Computed values

Task: estimate the WC result for cubic MoSe<sub>2</sub> [Pa-3] (under 3 GPa).
Answer: electronic density of states near the Fermi level (within about 0.4 eV) 0.679 states/eV per atom, spin polarisation near the Fermi level -9.93 % and maximum local spin moment 1.327 μB

Q: What does DFT (PBEsol) give for cubic KRbCu<sub>2</sub>F<sub>6</sub> [Fm-3m]?
A: The atomic volume is 13.1 Å^3/atom.

Q: What does DFT (PBEsol) give for trigonal Ce<sub>2</sub>YScO<sub>6</sub> [P3m1] (under 2 GPa)?
A: The a is 3.669 Å, the lattice parameter c is 11.42 Å, the crystallographic density D<sub>x</sub> is 6.362 g/cm3, the average nearest-neighbor distance ⟨d<sub>NN</sub>⟩ is 2.224 Å, the minimum first-shell coordination distance d<sub>min</sub> of O is 2.016 Å and the distance from oxygen to the furthest atom in its first coordination sphere is 3.015 Å.

Task: estimate the DFT (PBE) result for γ-TeO2 [P212121] (-1.5% biaxial strain in the (001) plane).
Answer: a 4.409 Å, cell length b 5.034 Å, lattice parameter c 8.899 Å, crystallographic density D<sub>x</sub> 5.367 g/cm3, average nearest-neighbor distance ⟨d<sub>NN</sub>⟩ 1.901 Å and minimum first-shell coordination distance d<sub>min</sub> of O 1.881 Å
As measured, TeO2 (P212121) has a = 4.351, b = 4.898, c = 8.576 Å (diffraction, on the paper's own axes). As measured, unstrained TeO2 (tetragonal, P41212) has a density of 5.99 g/cm³ (298 K, X-ray density).

Q: What does DFT (PBEsol) give for PbSiGe2 [P3m1] (-3% biaxial strain in the (11-20) plane, other dimensions held)?
A: The average nearest-neighbor distance ⟨d<sub>NN</sub>⟩ is 2.449 Å, the minimum first-shell coordination distance d<sub>min</sub> of Pb is 2.567 Å and the distance from lead to the furthest atom in its first coordination sphere is 2.657 Å.

Q: What does DFT (PBEsol) give for LuF3 [P-3m1] (at 4 GPa)?
A: The crystallographic density D<sub>x</sub> is 7.585 g/cm3 and the volume change is -3.794 %.
In experiments on LuF3 (Pnma) at ambient pressure, the density is 8.44 g/cm³.

Q: What does DFT (PBEsol) give for a two-dimensional crystal of As<sub>2</sub>SeS<sub>2</sub>?
A: The ionisation energy is 5.74 eV.

Q: What does DFT (LDA) give for CrCo3Tl2Se4 [P-4m2] (+2.4% shear strain between [110] and [001]) (remark: doubtful)?
A: The net magnetization is 0.37 μ_B/atom.

Q: What does DFT (PBEsol) give for orthorhombic In<sub>3</sub>GaP<sub>4</sub> [Amm2] (shear strain of +3.38% between the [100] and [010] directions)?
A: The calculated bandgap energy is 0.48 eV.
In the lab, In0.75Ga0.25P (P63mc) shows a band gap of 1.6 eV (nanostructure, 10 K, photoluminescence assigned to band-to-band emission).

Task: estimate the r2SCAN+D3(BJ) result for WMoSe4 [P-6m2].
Answer: hole effective mass (harmonic mean over directions) 0.868 mₑ

Task: estimate the DFT (LDA) result for orthorhombic GaB<sub>5</sub>N<sub>4</sub>P<sub>2</sub> [Amm2] (under 1 GPa) (remark: doubtful: the gap is so narrow that the bands may be crossed or inverted).
Answer: calculated smallest direct gap 0.509 eV

Q: What does DFT (PBE) give for monoclinic In<sub>6</sub>As<sub>5</sub>Sb [Pm]?
A: The lowest optical phonon frequency at Γ (imaginary shown as negative) is 33.94 1/cm.

Task: estimate the DFT (PBEsol) result for tetragonal Nb<sub>3</sub>Ga<sub>2</sub> [P4/mbm].
Answer: atomic volume 16.4 Å^3/atom
Measurements on it find a volume of 16.77 Å³/atom (diffraction).

Task: estimate the DFT (PBE) result for CaAgAs [P-62m] (-1.6% biaxial strain in the (0001) plane).
Answer: lowest optical phonon frequency at Γ (imaginary shown as negative) 73.87 1/cm

Q: What does revTPSS give for hexagonal NbN [P6<sub>3</sub>mc]?
A: The electronic density of states near the Fermi level (within about 0.2 eV) is 0.280 states/eV per atom, the mean Fermi speed is 2.915 10⁵ m/s and the E − E<sub>rocksalt</sub> is 300.4 meV per atom.

Q: What does PET-MAD-S 1.6 (machine-learned potential) give for trigonal Rb<sub>4</sub>GaTaF<sub>12</sub> [P-3m1]?
A: The bulk elastic modulus is 21 GPa.